Task: estimate the DFT (PBEsol) result for FrKF2 (space group R-3m) (-3.6% biaxial strain in the (0001) plane).
Answer: volume 22 Å³ per atom

Task: estimate the DFT (PBEsol) result for monoclinic SrPtAs2 (space group P2/m) (remark: without LO-TO splitting).
Answer: top optical phonon 236 cm⁻¹

Task: estimate the r2SCAN meta-GGA result for monoclinic InGaAl2Sb4 (space group Cm).
Answer: mean electron mass 0.08 electron masses

Q: What does DFT (PBEsol) give for triclinic Pb2Hg4Se3S3 (space group P1) (remark: doubtful: it relaxed to a cell whose proportions differ from the given one's by over 8%)?
A: The hole mass (harmonic mean over directions) is 1.195 m_e, the shear modulus (Hill average) is 7.67 GPa, the Young's modulus (Hill average) is 20.93 GPa, the Poisson's ratio (Hill average) is 0.364 and the longitudinal speed of sound in a polycrystal is 2.193 km/s.

Task: estimate the PBEsol+D3(BJ)-ATM result for tetragonal Al2Se5 (space group I4/m) (under biaxial strain of +1% in the (001) plane, other dimensions fixed) (remark: without LO-TO splitting).
Answer: top optical phonon 405 cm⁻¹

Experimentally, CuPS3 (P42/mnm) at ambient pressure has a band gap of 2.2 eV (298 K, UV-vis diffuse reflectance).
Q: What does DD-RSH-CAM give for tetragonal CuPS3 (space group P4_2/mnm) (at p = 8 GPa)?
A: The computed smallest direct gap is 2.505 eV.

Task: estimate the r2SCAN meta-GGA result for rhombohedral Rb2InBiI6 (space group R-3) (under biaxial strain of -3.6% in the (11-20) plane, other dimensions fixed).
Answer: energy relative to the unstrained cell 8.565 meV/atom and mean in-plane stress, positive in tension -0.945 GPa

Task: estimate the DFT (PBEsol) result for trigonal Y2PdAl6 (space group P-3m1).
Answer: resistivity at 300 K 31 μΩ cm